Computed values

With r2SCAN+rVV10, we obtain for trigonal TaW3Se7Te in P3m1 an electronic density of states near the Fermi level (within about 0.4 eV) of 0.244 states/eV per atom.

Calculations on Zr8In4GaSn3 in I4/mmm with LAK (remark: doubtful) yield an electronic density of states near the Fermi level (within about 0.4 eV) of 0.534 states/eV per atom.

With HSE06, we obtain for hexagonal Mg2RuIn in P6_3/mmc a calculated band-gap energy of 0.00 eV.

Calculations on rhombohedral C5N4 in R3c with optB88-vdW yield an atomic volume of 13.4 Å³/atom.

Calculations on trigonal Ti6O in P-31c with PBEsol+DMFT yield a maximum dynamically screened moment of a d shell in the paramagnetic state of 0.097 μ_B, a maximum equal-time d-shell moment of 1.651 μ_B and a ratio of the quasiparticle effective mass to the band mass of 1.240.

Calculations on SrPd2AsP3 in Imm2 with mBEEF yield an atomic volume of 20.0 Å³/atom.

With r2SCAN+D3(BJ), we obtain for trigonal NbSn2S2Se4 in P3m1 (-1.2% biaxial strain in the (0001) plane) a relative change in the (0001) interplanar spacing of 0.583 %.

With PBEsol, we obtain for tetragonal Zn2TiO4 in P4_322 (-1.5% biaxial strain in the (001) plane) (remark: doubtful) a harmonic average of the effective mass of holes over crystal directions of 1.599 mₑ.

Calculations on HfFe5 in F-43m with r2SCAN yield a formation energy from the elements of -0.13 eV atom⁻¹.

With PBEsol, we obtain for Lu5N3O3 in Pmm2 (remark: without LO-TO splitting) a maximum zone-center phonon frequency (no LO-TO splitting) of 712 cm^-1.

With PBEsol, we obtain for hexagonal MgZrPd in P-62m an incompressibility of 110 GPa.

Calculations on tetragonal Au4Ag in I4/m with PBEsol yield a formation energy from the elements of -0.03 eV atom⁻¹.

With PBEsol, we obtain for orthorhombic WAlO4 in Cmmm (-0.75% uniaxial strain along [010]) an electronic density of states near the Fermi level (within about 0.2 eV) of 0.217 states/eV per atom, a strain-induced change in total energy of 0.655 meV per atom and a uniaxial stress σ (positive in tension) of -2.885 GPa.

With r2SCAN, we obtain for tetragonal NaMnAs in P4/nmm (at 4.5 GPa) (remark: doubtful: it relaxed to a cell whose proportions differ from the given one's by over 8%) an electronic density of states near the Fermi level (within about 0.2 eV) of 0.487 states/eV per atom, a spin polarization around the Fermi energy of -31.66 %, a shear modulus (VRH average) of 27.88 GPa, a Hill Young's modulus EH of 69.90 GPa, an elastic stiffness c11 of 94.33 GPa and an elastic stiffness c12 of 18.16 GPa.

With MACE-MPA-0 (machine-learned potential), we obtain for orthorhombic MnAl6 (+3.6% shear strain between [001] and [100]) a strain-induced change in total energy of 2.026 meV per atom and a shear component of the stress tensor of 1.210 GPa.

With rVV10, we obtain for C14H16Cu2N8S4 in P-1 (at 2 GPa) an atomic volume of 9.9 Å³/atom. Measurements on C14H16Cu2N8S4 (P-1) at ambient pressure find a volume of 11.05 Å³/atom (100 K, diffraction).

Calculations on tetragonal BaSrLi2S2F2 in P4mm with LDA yield a CBM effective mass of 0.56 mₑ.

With HSE06, we obtain for HfAgSiAs in P4/nmm a calculated band-gap energy of 0.00 eV.

Calculations on orthorhombic Al6N3P2As in Pmm2 (at 16 GPa) with r2SCAN yield an atomic volume of 11.3 Å³/atom.

Calculations on cubic RuBi2 in Fm-3m with r2SCAN yield a volumetric mass density of 11.75 g/cc, a mean distance to the closest neighbouring atom of 2.877 Å, a length of lattice vector a of 6.645 Å and a shortest interatomic distance involving Ru of 2.877 Å.

Calculations on BaGa2Se2Te2 in Cccm with HISS yield a calculated smallest direct gap of 2.246 eV, a harmonic average of the effective mass of holes over crystal directions of 0.621 mₑ, a shear modulus (VRH average) of 15.53 GPa, a Hill Young's modulus EH of 39.04 GPa, a Poisson's ratio (Hill) of 0.257 and a polycrystalline longitudinal sound velocity of 3.078 km s⁻¹.

Calculations on trigonal Cs2NaMnH6 in P-3m1 with HSE06 yield a magnetic moment of 0.20 μB/atom.

With r2SCAN, we obtain for trigonal Al6As5Sb in P3m1 an atomic volume of 23.9 Å³/atom.

With SevenNet-l3i5+D3(BJ) (machine-learned potential), we obtain for SnCl3F3Si in C2/m (remark: without LO-TO splitting) a maximum zone-center phonon frequency (no LO-TO splitting) of 642 cm^-1.